Calculations on interstitial C in columbite-type MgV2O6 (Pbcn) with DFT (r2SCAN) yield a volume change on inserting one C atom of 10.1 Å3 and a change in total magnetic moment of the cell on adding one C atom of 4 μB.
With r²SCAN, against HSE06's band edges, we obtain for Ni on Ga's site in InGa3N4 (Cm) an acceptor level position above E_v of 1.62 eV and a depth of the defect's deepest level from the nearer band edge of 0.56 eV.
With hybrid DFT (HSE06), we obtain for AuHoSTe (P3m1) (remark: 4f levels left out) a theoretical direct band gap of 1.87 eV.
Calculations on Na_i in AlCu2GaS4 (I-4) with the study of a defect in HSE06 (with r²SCAN's lattice and size correction) yield an E_C − E_D (HSE06) of 0.61 eV, a HSE06 defect acceptor level above the VBM of 2.10 eV and an ionisation energy of the defect's deepest level with respect to the nearer band edge (HSE06) of 0.61 eV.
With DFT (r2SCAN), we obtain for the (101) surface of Ba24MnSi7O40 (I-4m2) a surface energy per unit area of 0.98 J/m².
With DFT (r2SCAN), we obtain for the (110) surface of AsMn3Ni12 (Im-3m) a surface energy per unit area of 2.14 J/m².
Calculations on the (102) surface of Cu3IrLa2 (Fmmm) with DFT (r2SCAN) yield a surface energy per unit area of 0.95 J/m².
Calculations on CuSi4Ti2 (Cmcm) with DFT (r2SCAN) yield a formation energy per atom of -0.49 eV per atom.
With r²SCAN+rVV10, averaged at 300 K, we obtain for Ga11LaO20Sr2 (Cm) a ⟨m_h*⟩ of 4.94 m0.
Calculations on BFN2Sr2 (Pnma) with an estimate of Ce³⁺'s light (r²SCAN+U ΔSCF and a learned potential's force constants, scaled to measurement) yield an estimated Ce³⁺ 5d–4f photoluminescence (PL) energy of 2.30 eV.
With r²SCAN+D4, we obtain for MoSSe (Pnma) an E_exf per unit area of 19.4 meV/Å² and an exfoliation energy per unit area without the van der Waals term of 3.67 meV/Å².
Calculations on the (111) surface of AlCu2Zr2 (Cmmm) with DFT (r2SCAN) yield a work function of 3.85 eV.
Calculations on O_i in HfPd6Ti (P6_3/mmc) with DFT (r2SCAN) yield a binding energy of a single interstitial O atom of 1.30 eV, a volume change on inserting one O atom of 11.1 Å3 and a change in total magnetic moment of the cell on adding one O atom of 0.00 μB.
With DFT (r2SCAN), we obtain for MoSi2-type Hf2Cu (I4/mmm) a formation energy per atom of -0.16 eV per atom.
With r²SCAN+rVV10, we obtain for Ag2Bi2Ca (Cmcm) a formation energy per atom of -0.34 eV per atom.
With r²SCAN+rVV10, we obtain for V_N^× in Al2EuMg2N4 (Cm) a ΔM_tot per vacancy of 1 μB.
With DFT (r2SCAN), we obtain for Ba8HfO24Sn7 (I4/mmm) an O vacancy formation energy E_vac at the surface of 2.95 eV.
With band alignment (HSE06, as a correction to r²SCAN), we obtain for the (001) surface of BaO3Te (P2_1/m) (atoms: as cut, against: SiC) a CBO with respect to cubic SiC (HSE06) of 2.11 eV, a valence-band discontinuity ΔE_v seen by holes from cubic SiC (HSE06 hybrid functional) of -0.44 eV and a lower of the electron and hole barrier heights from cubic SiC calculated with HSE06 of -0.44 eV.
Calculations on BeCd4Te5 (I-4) with DFT (r2SCAN) yield a cell volume per atom of 32.2 A^3/atom.
With DFT (r2SCAN), we obtain for MoN2Pr (Pnma) a density of 8.13 g/cm^3, an E_hull (compound itself excluded from the hull) of 33 meV per atom and a D(E_F) of 0.09 per eV per atom.
With PET-MAD, by classical dynamics at 300 K, we obtain for Cu2SiTe3 (Cc) (temperature: 1200) a linear thermal expansion coefficient at room temperature from molecular dynamics with a universal interatomic potential of 11.0 ×10⁻⁶ K⁻¹.
Calculations on Ag3S2SbTe2 (C2) with hybrid DFT (HSE06) yield a theoretical band-gap energy of 0.97 eV.
With G0W0@r²SCAN (with r²SCAN's spin-orbit coupling added), we obtain for CaGeO5Zr (P-1) a theoretical G0W0+SOC direct band gap of 6.45 eV and a theoretical direct QP gap minus fundamental QP gap (G_0W_0, SOC included) of 0.06 eV.
Calculations on YMn2O5 (Pbam) with r²SCAN+U yield a rigidity modulus of 90 GPa and a Young's modulus of 231 GPa.